First-principles data

[r2SCAN] Y3BiS6 (Ia-3): volumetric mass density = 4.23 g/cm3, energy relative to competing phases = 13 meV per atom, energy of cohesion = 5.14 eV per atom
[r2SCAN] CaNiSi (Pnma): volumetric mass density = 4.15 g/cm3, energy relative to competing phases = 83 meV per atom, energy of cohesion = 4.31 eV per atom, D(E_F) = 0.58 per eV per atom
[HSE06] vanadyl arsenate (Pnma): theoretical electronic band gap = 3.59 eV
[r2SCAN] Sr4Ni3O10 (I4/mmm): net magnetic moment μ = 0.00 μ_B/atom
[r2SCAN] Mn5Si3-type Zr5Si3 (P63/mcm): atomic volume = 19.3 Å³ per atom [lab value: volume 18.71 Å³/atom (diffraction)]
[r2SCAN] Pr7Ni29Ru6 (P-6): atomic volume = 14.5 Å³ per atom
[PBEsol] CaTa4C5 (R-3m): E_form = -0.48 eV per atom
[r2SCAN] CsRh10Al8Te2 (Amm2): atomic volume = 17.3 Å³ per atom
[r²SCAN+rVV10] CsThAgPo3 (Cmmm): volumetric mass density = 7.67 g/cm3, energy relative to competing phases = 12 meV per atom, energy of cohesion = 3.87 eV per atom
[HSE06] Mg8ZnSe9 (P3m1): theoretical electronic band gap = 2.62 eV
[r²SCAN+rVV10] thallium perrhenate (Pbcn), (111) surface plane: specific surface energy = 0.23 J m-2
[r2SCAN] Hf10Ge7 (P-31m), (3-1-21) surface plane: electron work function = 4.08 eV
[r²SCAN+rVV10] LiAl5Te8 (C2): bulk modulus B_0 = 32 GPa
[r2SCAN] HgIn2Ge2Si3As4 (Cc): E_form = -0.08 eV per atom
[r2SCAN] silicon carbide (Pbam): bulk modulus B_0 = 219 GPa [lab value: SiC (phase not stated): bulk modulus 220 GPa (approximate)]
[r²SCAN+rVV10] Ba4O3 (R-3m): atomic volume = 25.8 Å³ per atom
[r2SCAN] Zr11Ge5O32 (P-4): volumetric mass density = 5.97 g/cm3, energy relative to competing phases = 16 meV per atom, energy of cohesion = 6.74 eV per atom
[r2SCAN] MnCoB2 (Amm2): E_form = -0.31 eV per atom
[r2SCAN] Ba3GeO5 (P4/mmm): theoretical minimum vertical gap between the valence and conduction bands = 3.11 eV
[r2SCAN] KLuZrO4 (P-421m): theoretical electronic band gap = 3.96 eV
[r2SCAN] YPt2B (P6222), (21-30) surface plane: specific surface energy = 1.83 J m-2
[r2SCAN] Li4Sc7Zr10N19 (P3m1): atomic volume = 11.3 Å³ per atom
[r²SCAN+U] Mn2Ti3SnO12 (P-421m): theoretical electronic band gap = 0.94 eV
[r2SCAN] TaCoNi2 (I4/mmm): bulk modulus B_0 = 229 GPa